Task: estimate the GFN1-xTB (tight binding) result for ordered Si₀.₅Ge₀.₁Sn₀.₄ (space group R3m, no. 160) (at 1 GPa).
Answer: volume 26.0 Å³ per atom

Task: estimate the B3PW91 result for BeHg₃S₂Se₂ (space group Fmm2, no. 42).
Answer: volume 24.3 Å³ per atom

Task: estimate the GGA-PBEsol result for Na₂Al₂SSe₃ (space group C2, no. 5).
Answer: K0 31 GPa

Task: estimate the HSE result for YPb₂ (space group Cmcm, no. 63) ((100) plane strained biaxially by +1.5%).
Answer: theoretical VBM–CBM gap 0.00 eV

Q: What does PET-OMAD-S (machine-learned potential) give for TaZnGa₂ (space group P4/mmm, no. 123)?
A: The elastic modulus C44 is 61.21 GPa, the Poisson's ratio (Voigt–Reuss–Hill average) is 0.331, the longitudinal acoustic velocity (polycrystalline average) is 4.203 km/s, the transverse sound velocity vt of the polycrystalline aggregate is 2.115 km/s and the Debye temperature from elastic wave velocities is 285.9 K.

Q: What does LDA give for Hf₂ZrS₄Se₂ (space group P3m1, no. 156)?
A: The theoretical VBM–CBM gap is 0.21 eV.

Task: estimate the GGA-PBEsol result for AuAg₂In (space group P4/mmm, no. 123).
Answer: formation energy from the elements -0.12 eV/atom

Q: What does r²SCAN give for GaAl₂P₃ (space group I4̄m2, no. 119) ((001) plane strained biaxially by +2%)?
A: The ε⊥ (normal to the (001) plane) is -1.901 %.

Q: What does HSE give for AlB6N4P3 (space group R3m) (+3% biaxial strain in the (0001) plane, other dimensions held)?
A: The theoretical Eg^dir is 1.665 eV, the E_strained − E_unstrained is 26.70 meV/atom and the mean in-plane stress σ∥ (positive = tensile) is 14.84 GPa.

Task: estimate the LDA result for BN (space group Fmm2, no. 42).
Answer: volume 8.6 Å³ per atom
In the lab, BN (F-43m) shows a volume of 5.91 Å³/atom (diffraction).

Task: estimate the MS2 result for CsBeBr₂Cl (space group Cmc2₁, no. 36) (remark: doubtful: it includes the strain energy of another functional's geometry).
Answer: formation energy from the elements -1.64 eV/atom

Task: estimate the MACE-MPA-0 (machine-learned potential) result for Rb₂BaSn₂Te₄ (space group C2/m, no. 12) (lattice fixed to that of Cs₂BaSn₂Te₄).
Answer: lowest Γ-point phonon frequency excluding acoustic modes (imaginary reported as negative) 25.93 cm-1